DFT results

Y₄Rh₇Ge₆ (No. 229) / r²SCAN / cell volume per atom 17.2 Å3/atom
Hf₆V₂Ge (No. 187), spin-unpolarized / r²SCAN / cell volume per atom 19.6 Å3/atom
RbK2LiGe2Si2 (Pnma) / r²SCAN / cell volume per atom 29.7 Å3/atom
BaSr₂O₃ (No. 164) / r²SCAN / cell volume per atom 18.5 Å3/atom
Ni2Fe10O15(SeO3)2 (P321) / r²SCAN+U+rVV10 / cell volume per atom 10.9 Å3/atom
BiCuInSe₄ (No. 166) / r²SCAN+rVV10 / cell volume per atom 25.4 Å3/atom
Sr2TaP2 (Pnma) / r²SCAN+rVV10 / cell volume per atom 25.8 Å3/atom
ZrTaN₃ (No. 1) / r²SCAN / cell volume per atom 12.4 Å3/atom
MgMo₂O₅ (No. 63) / r²SCAN+U / cell volume per atom 12.6 Å3/atom
MnPt₂AsF₃ (No. 2) / r²SCAN+rVV10 / cell volume per atom 16.1 Å3/atom
SrTiO₃ (STO) (No. 15) / r²SCAN / cell volume per atom 15.8 Å3/atom; vs experimental value: SrTiO3 (Pm-3m): volume = 11.85 Å³/atom (diffraction)
La₂MgSnTe₆ (No. 14) / r²SCAN+rVV10 / cell volume per atom 31.1 Å3/atom
IrVO₃ (No. 4) / r²SCAN+U / cell volume per atom 10.7 Å3/atom
Ti₅MoC₆ (No. 12) / r²SCAN / cell volume per atom 10.1 Å3/atom
GeNbO4 (C2/m) / r²SCAN+rVV10 / cell volume per atom 10.5 Å3/atom
ZrNbTe₅ (No. 63), spin-unpolarized / r²SCAN+rVV10 / cell volume per atom 30.4 Å3/atom